Computed values

| compound | symmetry | case | functional | remark | result | experiment |
|---|---|---|---|---|---|---|
| Ti4NiC2 | I4/mmm, #139 | - | r2SCAN | - | formation enthalpy -0.69 eV/atom | - |
| Chevrel-phase NaMo6Se8 | - | - | LDA | - | mean atomic volume 19.6 Å³ per atom | volume 20.66 Å³/atom (300 K, diffraction) |
| Ca16SnGe15N32 | I-4 | - | r2SCANh | - | theoretical bandgap 3.90 eV | - |
| tetragonal sodium tantalate | P4/mbm, #127 | ion: O, by: vacancy, directions: 3 | a search for hops corrected in HSE06 (with a learned potential, which alone relaxed some or all structures) | here with no correction for the supercell's size | activation energy for oxygen migration in all three dimensions by the vacancy mechanism, calculated with HSE06 0.50 eV | - |
| Ag2HgSiSe2S2 | C2, #5 | (100) slab | r2SCAN | on (100), next to Ag and S | activation barrier E_a for dissociative adsorption of H2(g) calculated with the r2SCAN functional 1.469 eV; E_ads(dissociated H2, adjacent fragments, r2SCAN) 1.34 eV; r2SCAN TS energy for H2 dissociation relative to the gas-phase molecule and clean surface 1.47 eV | - |
| Hf2Cu2Ga3 | I4/mmm, #139 | (110) slab | r2SCAN | - | molecular H2O adsorption energy (DFT, r2SCAN) -1.07 eV | - |
| Cs3NaTe4 | Immm | - | HSE06 | - | theoretical bandgap 0.93 eV | - |
| Y5Se3 | Pnma, #62 | (100) slab | r2SCAN | - | surface formation energy 0.71 J/m^2 | - |
| SrAl2O4 | R-3m | - | HSE06 | - | theoretical bandgap 3.78 eV | SrAl2O4 (P21): optical gap 6.5 eV (onset of fundamental absorption in VUV spectra) |
| Hg8Cd7PdO16 | C2/m, #12 | (010) slab | r2SCAN | - | surface formation energy 0.55 J/m^2 | - |
| Ca2Rh3Ga5 | Ibam, #72 | - | r2SCAN | - | mean atomic volume 18.0 Å³ per atom | - |
| ordered Ta0.2Nb0.8C | Immm, #71 | - | r2SCAN | 100% if the elements aren't told apart | area fraction of the dominant facet family in the Wulff shape 66 % | - |
| Fe3Al2Ge | C2/m, #12 | - | r2SCAN+rVV10 | - | mass per unit volume 6.54 g/cm3; ΔE vs. competing phases 107 meV atom⁻¹; E_coh 4.47 eV/atom; density of states at the Fermi energy 0.52 per eV per atom | - |
| BiCuP2S6 | R-3, #148 | - | r2SCAN+rVV10 | - | mass per unit volume 3.94 g/cm3; ΔE vs. competing phases 17 meV atom⁻¹; E_coh 3.58 eV/atom | - |
| BaNb4O6 | P4/mmm | - | r2SCAN | - | formation enthalpy -2.67 eV/atom | - |
| CoIr | I41/amd | - | r2SCAN | - | mean atomic volume 12.6 Å³ per atom | - |
| Mg8Hg16Cd7ZnS32 | I-42m, #121 | (102) slab | r2SCAN | - | surface formation energy 0.49 J/m^2 | - |
| ZrAl4C4 | P-3m1, #164 | S interstitial | r2SCAN | - | binding energy of a single interstitial S atom -2.75 eV; excess volume of the cell with one added S atom over the pristine cell 23.2 Å^3; ΔM_tot of the cell on adding one S atom 0.00 μB | - |
| SrNi2Zn | Pmma, #51 | - | r2SCAN | - | formation enthalpy -0.15 eV/atom | - |
| ZnBe3Te4 | P-43m, #215 | - | r2SCAN | - | formation enthalpy -0.47 eV/atom | - |
| Ba4SbCl5 | Pmn21 | - | r2SCAN | - | total magnetic moment per atom 0.00 Bohr magnetons per atom | - |
| TlVCl3 | P63/mmc, #194 | - | HSE06 | - | theoretical minimum direct energy gap 3.55 eV; theoretical band-gap energy (incl. SOC) 3.07 eV | - |
| CaBi4O9 | P2/c, #13 | - | HSE06 | - | theoretical minimum direct energy gap 2.36 eV; theoretical band-gap energy (incl. SOC) 2.10 eV | - |
| tetragonal strontium molybdate | - | - | an optimally tuned hybrid with spin-orbit coupling | - | theoretical bandgap 6.12 eV | - |